Computed values

Calculations on TaNb3P4 (space group Cm) with DFT (r2SCAN) yield a heat of formation of -1.09 eV atom⁻¹.
Calculations on MnFeSi8 (space group Cmmm) with DFT (PBEsol) yield a total magnetic moment per atom of 0.04 μB per atom.
Calculations on Zr2CN (space group Pmmn) with MS0 yield a computed band gap of 0.00 eV.
With r2SCAN+D3(BJ), we obtain for Mo2W2Se7S (space group Cm) a crystal density of 7.848 g/cc, a mean distance to the closest neighbouring atom of 2.495 Å, a cell parameter a of 26.57 Å, a unit cell dimension b of 3.283 Å, a c of 5.684 Å and a β (conventional cell) of 102.3 degrees.
With SevenNet-0 (machine-learned potential), we obtain for MgCdPbSiPAs3 (space group P1) a Voigt–Reuss–Hill shear modulus of 10.34 GPa, a polycrystalline Young's modulus (Hill) of 28.85 GPa, a maximum phonon frequency at Γ (simulation cell) of 417.9 cm^-1, a Mg2PbSiPAs3–Cd2PbSiPAs3 mixing energy (P1 endmembers as reference) of -1.114 meV/atom, an isotropic Poisson ratio (VRH) of 0.396 and an isotropic aggregate V_P of 3.525 km s⁻¹.
With PET-OMAD-S (machine-learned potential), we obtain for Sr2LuWO6 (space group C2/m) a softest optical mode frequency at q = 0 (negative if unstable) of 81.07 cm^-1.
Calculations on antifluorite Li2Te (space group Fm-3m) (biaxially strained by -1.5% in the (001) plane) with LC-ωPBE (remark: without LO-TO splitting) yield an ω_max(Γ) of 333 cm^-1.
With HISS+SOC, we obtain for CaB2Se4 (space group Cccm) a computed direct band gap of 2.741 eV.
With vdW-DF2, we obtain for LiLa2TaS4O2 (space group P1) a heat of formation of -2.45 eV atom⁻¹.
With SevenNet-0 (machine-learned potential), we obtain for Cd5HgSe4Te2 (space group P3m1) (remark: without LO-TO splitting) an ω_max(Γ) of 172 cm^-1.
Calculations on MgLaAuGe2 (space group I-4m2) with DFT-LDA yield a V/N of 20.0 Å³ per atom.
With hybrid DFT (HSE06), we obtain for MgHgSe2 (space group P-4m2) (+3.6% biaxial strain in the (001) plane) a computed direct band gap of 1.448 eV, an energy relative to the unstrained structure of 10.24 meV/atom and an average in-plane stress (tensile positive) of 1.559 GPa.
With HLE17, we obtain for Rb2NaAgTiS4 (space group C222) an average electron effective mass of 2.37 m_0.
When TiTe2 (P-3m1) is measured, the volume is 26.76 Å³/atom (diffraction). With rVV10, we obtain for TiTe2 (space group R-3m) a V/N of 28.8 Å³ per atom.
Calculations on BaSr2In4O9 (space group R32) with DFT (r2SCAN) yield an orientationally averaged electronic relative permittivity ε_r,∞ of 4.120, a n_avg (long-wavelength limit, mean over directions) of 2.030 and an optical anisotropy Δn (n_e − n_o) of 0.037.
Calculations on TiV2S4Se2 (space group P-3m1) with rVV10+SOC yield a total magnetic moment per atom of 0.20 μB per atom.